First-principles data

Ag-Cu compound Ag2Cu5 in I4/mmm, Immm starting geometry; r²SCAN+D4; atomic volume: 13 Å³/atom
Ru-Ag-Cu-Ni compound Ru4Ag2CuNi5 in Cm, ordered, space group Cm, 33% unlike pairs; DFT (r2SCAN); atomic volume: 13 Å³/atom
cubic double perovskite strontium chromium rhenium oxide; DFT (r2SCAN) (remark: doubtful); atomic volume: 12 Å³/atom
Fe6In2SnPb3 in Imm2; SevenNet-0 (machine-learned potential) (remark: not the ground state); atomic volume: 20 Å³/atom
Ti-Ru-Zn compound Ti4RuZn in P4/mmm; DFT-PBEsol; atomic volume: 15 Å³/atom
Pd-Au-Bi compound Pd5AuBi4 in Immm, under 8 GPa; DFT (r2SCAN); atomic volume: 20 Å³/atom
Fr2NaLiS2 in P-4m2; PET-MAD-S 1.6 (machine-learned potential); atomic volume: 30 Å³/atom
Cu2MoSe4 (copper molybdenum selenide) in C2; rev-vdW-DF2 (remark: doubtful: it relaxed to a cell whose proportions differ from the given one's by over 8%); atomic volume: 23 Å³/atom
Na2SiSe3 in Cmc21, (001) plane strained biaxially by +0.5%; DFT (r2SCAN); atomic volume: 28 Å³/atom
Ni3Ag2CuSn2 in Pm; DFT (r2SCAN); atomic volume: 15 Å³/atom
KCaHf2O6 (potassium calcium hafnium oxide) in Cmmm; SevenNet-0 (machine-learned potential); atomic volume: 14 Å³/atom
RbNaNiO2 in C2/m; PBE+U; atomic volume: 17 Å³/atom
Sc2FeZn4Ge2 in I4/mmm, spins alternating (110) planes; DFT (r2SCAN); atomic volume: 17 Å³/atom
SbSO in I4/mmm; DFT-PBEsol; atomic volume: 17 Å³/atom
SrNiPb2 in Cmcm, at 4.5 GPa; DFT (r2SCAN); atomic volume: 25 Å³/atom
Ti-Zn-Sn compound Ti6ZnSn in P4/mmm; DFT-PBEsol; atomic volume: 16 Å³/atom
CrNi5C2N2 in Cm; CHGNet 0.3.0 (machine-learned potential); atomic volume: 9 Å³/atom
Pt4Ce3Ge2Si2 in Immm, under 6 GPa; DFT-PBEsol; atomic volume: 18 Å³/atom
Zn2Ge3 (zinc germanide) in C2/m; optB86b-vdW; atomic volume: 18 Å³/atom
Li-Mg-Sn compound Li2MgSn in F-43m; hybrid DFT (HSE06); atomic volume: 19 Å³/atom
In2GaSb3 in C2/m, Immm order; DFT-PBEsol; atomic volume: 26 Å³/atom
Ge2H6O2S in Cmcm; PET-OMat-S+D3(BJ) (machine-learned potential); atomic volume: 14 Å³/atom
NaCaP in F-43m; MS2; atomic volume: 26 Å³/atom
In3Sc2BN6 in P3m1; DFT-PBEsol; atomic volume: 11 Å³/atom
Nb6C5N in P-31m, (0001) plane strained biaxially by -0.5%; DFT-PBEsol; atomic volume: 11 Å³/atom
TaNi2P2 (tantalum nickel phosphide) in P-3m1; optPBE-vdW; atomic volume: 14 Å³/atom
RbMg4P3 (rubidium magnesium phosphide) in R-3m; DFT (r2SCAN); atomic volume: 24 Å³/atom
Ga4InP2N2Sb in Cm, under 5 GPa; DFT-PBEsol; atomic volume: 18 Å³/atom
CSe in Pnma; PET-OMat-S+D3(BJ) (machine-learned potential) (remark: doubtful: it relaxed to a cell whose proportions differ from the given one's by over 8%); atomic volume: 25 Å³/atom
Nb-Pt compound Nb6Pt7 in R-3m; HISS; atomic volume: 16 Å³/atom
V3Te4Se2 in P3m1; rVV10; atomic volume: 25 Å³/atom
C18H8B2N4O4 in P-1, under 2 GPa; r²SCAN+D3(BJ); atomic volume: 10 Å³/atom [measured: C18H8B2N4O4 (P-1) at ambient pressure: volume 11.64 Å³/atom (173 K, diffraction)]